DFT results

formula & symmetry & case & method & remark & result & experiment \\
\hline
SrMg2P2 & I4/mmm & on the lattice of BaMg2P2 & DFT (LDA) & - & calculated minimum direct band gap 1.298 eV & - \\
HfPt & Pmma, orthorhombic & - & DFT (r2SCAN) & - & density ρ 17.10 g/cc; average nearest-neighbor distance 2.803 Å; length of lattice vector a 4.537 Å; lattice parameter b 3.180 Å; c 5.027 Å; Hf-site bond length averaged over the 12 nearest neighbours 2.991 Å & - \\
Cu$_{2}$Ga$_{2}$SeTe$_{3}$ & Amm2, orthorhombic & - & PET-MAD-S 1.6 (machine-learned potential) & - & transverse sound velocity v$_{t}$ of the polycrystalline aggregate 1.988 km s⁻¹; Debye temperature from elastic constants 223.1 K & - \\
C14H14N4O4 & P-1 & - & r2SCAN+D3(BJ) & - & length of lattice vector a 4.624 Å; lattice parameter b 8.615 Å; density ρ 1.526 g/cc; average nearest-neighbor distance 1.135 Å & - \\
Cs2MnBr4 & I4/mmm & - & MACE-MPA-0 (machine-learned potential) & not the ground state & isotropic shear modulus μ (Hill approximation) 5.36 GPa; aggregate Young's modulus Y (VRH) 12.80 GPa; elastic modulus C$_{11}$ 21.16 GPa; elastic modulus C$_{12}$ 4.29 GPa; elastic modulus C$_{13}$ 2.73 GPa; elastic modulus C$_{33}$ 8.05 GPa & - \\
B$_{2}$Al$_{10}$AsP$_{7}$Sb$_{4}$ & Cm, monoclinic & - & SevenNet-0 (machine-learned potential) & - & E$_{f}$ -0.24 eV/atom & - \\
Bi$_{2}$InGaC$_{2}$O$_{2}$ & P3m1, trigonal & lattice parameters set to Y$_{2}$InGaC$_{2}$O$_{2}$ values & DFT (r2SCAN) & - & Debye temperature from elastic constants 287.4 K & - \\
MoOBr$_{2}$ & C2/m, monoclinic & biaxial ε$_{∥}$ = +1.2%, (100) plane & rev-vdW-DF2 & - & N(E) within ~0.2 eV of E$_{F}$ 0.417 states/eV per atom; total energy per atom referenced to zero strain 4.871 meV atom⁻¹; average in-plane stress (tensile positive) 2.976 GPa & - \\
C$_{18}$H$_{10}$S$_{4}$ & P$\bar{1}$, triclinic & at 2 GPa & DD-RSH-CAM & - & calculated band gap 1.55 eV & - \\
InNbO$_{4}$ & P2/c, monoclinic & - & DFT-PBEsol & - & atomic volume 12.0 Å3/atom & volume = 11.96 Å³/atom (diffraction) \\
Cu2HgSnSe2S2 & Fmm2 & +0.8% biaxial strain in the (001) plane & DFT (r2SCAN) & - & atomic volume 23.1 Å3/atom & - \\
WRu2Al8 & C2/m & - & PET-MAD-S 1.6 (machine-learned potential) & - & isotropic shear modulus μ (Hill approximation) 75.46 GPa; aggregate Young's modulus Y (VRH) 192.7 GPa; Poisson's ratio (Hill) 0.277; aggregate compressional wave velocity V$_{P}$ 6.227 km s⁻¹; transverse sound velocity v$_{t}$ of the polycrystalline aggregate 3.458 km s⁻¹; Debye temperature from elastic constants 471.4 K & - \\